Calculated properties

## monoclinic CsAgLi$_{2}$Sn$_{2}$S$_{4}$ [Cm]
r2SCAN results
bulk modulus: 10 GPa

## orthorhombic BaAu$_{2}$SnS$_{4}$ [I222]
PET-OMat-S (machine-learned potential) results
bulk modulus: 25 GPa

## trigonal MgBeZnSe$_{3}$ [P3m1]
MACE-MPA-0 (machine-learned potential) results
formation energy: -0.9 eV/atom

## rhombohedral B$_{7}$P$_{2}$As$_{3}$Sb$_{2}$ [R3m]
SCAN results
remark: doubtful: it includes the strain energy of another functional's geometry
formation energy: 0.0 eV/atom

## trigonal TiSn$_{3}$SSe$_{7}$ [P3m1]
vdW-DF2 results
volume: 28 Å³/atom

## monoclinic Ta$_{2}$W$_{2}$Nb [C2/m]
PET-MAD-S 1.6 (machine-learned potential) results
bulk modulus: 164 GPa

## NbRu3Si4 [R3]
r2SCAN+SOC results
density of states within about 0.2 eV of the Fermi level: 0.508 states/eV per atom

## Ba2TaSnO6 [P4/mmm], at 4 GPa
LDA results
density of states within about 0.2 eV of the Fermi level: 0.172 states/eV per atom

## tetragonal Mn$_{3}$CuN [P$\bar{4}$m2]
MS1 results
net magnetic moment: 0.0 μB/atom

## orthorhombic Y$_{2}$RuNiZn [Imm2], +1% equibiaxial strain in (001)
PBEsol results
lowest optical phonon at the zone centre (negative if imaginary): 93.79 cm⁻¹

## β-BeO, +3% equibiaxial strain in (110)
MACE-MPA-0 (machine-learned potential) results
volume: 8 Å³/atom
experiment: unstrained BeO (P42/mnm): volume = 6.97 Å³/atom (diffraction)

## tetragonal Li$_{2}$CdBr$_{4}$ [P$\bar{4}$2m]
r2SCAN results
hole mass (harmonic mean over directions): 1.289 m_e

## K2NiF4-type Ba$_{2}$SnO$_{4}$
r2SCAN+D3(BJ) results
computed smallest direct gap: 3.876 eV

## K2CN2 [C2/m]
PBEsol results
volume: 17 Å³/atom

## orthorhombic Sc$_{6}$AlN$_{7}$ [Immm], -0.8% equibiaxial strain in (001)
r2SCAN results
volume: 11 Å³/atom

## orthorhombic ordered Sr$_{0.5}$Ca$_{0.5}$IrFeSn$_{2}$ [C222]
PBEsol results
remark: not the ground state
volume: 21 Å³/atom

## hexagonal Ga$_{2}$Cu$_{2}$ZrLu [P$\bar{6}$m2]
PET-MAD-S 1.6 (machine-learned potential) results
formation energy: -0.5 eV/atom

## trigonal Ta$_{2}$CN [P3m1]
r2SCAN results
density of states within about 0.2 eV of the Fermi level: 0.534 states/eV per atom
mean Fermi velocity: 3.647 10⁵ m/s

## tetragonal AgCuCdSiSe$_{4}$ [I$\bar{4}$]
r2SCAN+D3(BJ)-ATM results
hole mass (harmonic mean over directions): 0.302 m_e

## rhombohedral ordered In$_{0.8}$Ga$_{0.2}$P$_{0.6}$As$_{0.4}$ [R3m]
N12 results
computed band gap: 0.2 eV

## orthorhombic Ti$_{8}$PbGe$_{3}$ [Imm2], P = 2.5 GPa
r2SCAN results
longest distance from Ge to its first shell of neighbours: 2.975 Å
change in volume: -1.802 %

## Cd3Zn2S4Se [R3m], -0.5% uniaxial strain along [11-20]
PBE0+SOC results
volume: 24 Å³/atom

## RbLiGeF6 [P312], +2.4% shear strain between [0001] and [1-100]
DD-RSH-CAM results
computed band gap: 14.0 eV

## monoclinic SbSBr [C2/m]
LDA results
remark: without LO-TO splitting
highest zone-center phonon frequency: 304 cm-1